DFT (PBEsol) run on MgZrIn₆ (P4/mmm) finished: density of states within about 0.2 eV of the Fermi level = 0.483 states/eV per atom
DFT (PBEsol) run on KYS₂ (R-3m) finished: volume = 25.0 Å³ per atom [observed: volume 25.54 Å³/atom (293 K, diffraction)]
DFT (PBEsol) run on cadmium silicon phosphide chalcopyrite, under an applied pressure of 2 GPa (remark: without LO-TO splitting) finished: top optical phonon = 493 cm⁻¹
r2SCAN meta-GGA run on Zr₂NbTiSi₄ (Pm) finished: electron-phonon coupling constant λ = 0.417, electrons' mean free path at 300 K = 6.143 nm
r2SCAN meta-GGA run on AgNaSn2Br6 (R3), on the lattice of AgNaSn2Cl6 finished: computed band gap = 2.57 eV
DFT (PBEsol) run on NaCaCO₃F (P-6m2) (remark: without LO-TO splitting) finished: top optical phonon = 1450 cm⁻¹
HSE06 hybrid DFT run on MgCN₂ (magnesium cyanamide) (R-3m) finished: computed band gap = 5.05 eV
r²SCAN+SOC run on V₂CGa (R-3m) finished: energy of formation = -0.54 eV per atom
HISS+SOC run on CsZnTlF₄ (I4mm), +3% axial strain along [001] at fixed cross-section finished: computed band gap = 5.71 eV
DFT (PBEsol) run on NaSr₂AcTe₃Se (Pm) finished: bulk modulus = 36 GPa
SCAN+rVV10 run on IrN₂ (iridium pernitride) (Pnnm) finished: density of states within about 0.2 eV of the Fermi level = 0.353 states/eV per atom
DFT (PBEsol) run on ZnSiN2 (P3m1) finished: hole mass (harmonic mean over directions) = 0.635 m_e, shear modulus (Hill average) = 94.89 GPa, Young's modulus (Hill average) = 243.2 GPa, elastic constant C11 = 321.4 GPa, elastic constant C12 = 126.5 GPa
DFT (PBEsol) run on spinel zinc indate (remark: doubtful) finished: static permittivity = 11.4
SevenNet-0 (machine-learned potential) run on K2NaAgF6 (Fm-3m) (remark: doubtful: the cell is unstable against strain in DFT) finished: longitudinal speed of sound in a polycrystal = 4.141 km/s, transverse speed of sound in a polycrystal = 2.188 km/s, elastic Debye temperature = 287.2 K
r2SCAN meta-GGA run on Cu₂AlGaSe₄ (I-4) finished: computed smallest direct gap = 0.984 eV
r²SCAN+D3(BJ) run on AgAlS₂ (silver aluminum sulfide) (P3m1) finished: energy of formation = -0.91 eV per atom
PET-OMat-S (machine-learned potential) run on ScInSe2 (P63/mmc), +2% biaxial strain in the (0001) plane finished: energy relative to the unstrained cell = 4.887 meV/atom, mean in-plane stress, positive in tension = 1.462 GPa
PET-OMat-S+D3(BJ) (machine-learned potential) run on ordered Cd₀.₂₅Zn₀.₇₅S (P-4m2) finished: volume = 20.8 Å³ per atom
HSE06 hybrid DFT run on CuHg₂AlS₄ (I-42m) finished: computed band gap = 1.48 eV
PET-MAD-S 1.6+D3(BJ) (machine-learned potential) run on LiTaRuSn (F-43m) finished: bulk modulus = 184 GPa
r2SCAN meta-GGA run on CsNiH (Cmcm) finished: energy of formation = 0.07 eV per atom
optB88-vdW run on ordered NiTe₀.₂₅S₀.₇₅ (Pm), +1.5% axial strain along [100] at fixed cross-section finished: density of states within about 0.2 eV of the Fermi level = 0.750 states/eV per atom
HSE06 hybrid DFT run on CaAuAs (P-6m2), under uniaxial strain of +4.5% in the [1-100] direction finished: density of states within about 0.2 eV of the Fermi level = 0.172 states/eV per atom, mean Fermi velocity = 4.406 10⁵ m/s, energy relative to the unstrained cell = 12.49 meV/atom, uniaxial stress, positive in tension = 3.599 GPa
HSE06 hybrid DFT run on K2MgPbTe4 (I-42m) finished: lowest optical phonon at the zone centre (negative if imaginary) = 44.70 cm⁻¹
HSE06 hybrid DFT run on CsAuMgTe2 (Cmme), +3% biaxial strain in the (010) plane, other dimensions held (remark: without LO-TO splitting) finished: top optical phonon = 271 cm⁻¹
PBEsol+U run on KSmSe2 (R-3m), at 1.5 GPa finished: density of states within about 0.2 eV of the Fermi level = 1.154 states/eV per atom, mean Fermi velocity = 1.401 10⁵ m/s, spin polarisation near the Fermi level = 69.26 %, largest spin moment on one atom = 5.315 μB
r²SCAN+rVV10 run on CaY2SnO6 (R3), +1.5% biaxial strain in the (10-10) plane finished: computed band gap = 4.14 eV
DFT (PBEsol) run on delta-gallium oxide, under an applied pressure of 6 GPa finished: volume = 9.7 Å³ per atom [observed: Ga2O3 (C2/m) at ambient pressure: volume 10.44 Å³/atom (273 K, diffraction)]
DFT (PBEsol) run on Mg₃Zn₃S₂Se₄ (Cm) (remark: without LO-TO splitting) finished: top optical phonon = 345 cm⁻¹
MACE-MPA-0 (machine-learned potential) run on Ba3Zr2PbO9 (P-3m1), -1.5% biaxial strain in the (0001) plane finished: energy relative to the unstrained cell = 5.427 meV/atom, mean in-plane stress, positive in tension = -3.740 GPa
optB86b-vdW run on BiSeBr (P63mc) finished: energy of formation = -0.69 eV per atom
PBEsol+DMFT run on Cu2CoGeSe4 (I-42m), on the lattice of Cu2CoSnSe4 finished: largest lasting moment of a d shell in the paramagnet = 2.776 μB, largest instantaneous moment of a d shell = 2.840 μB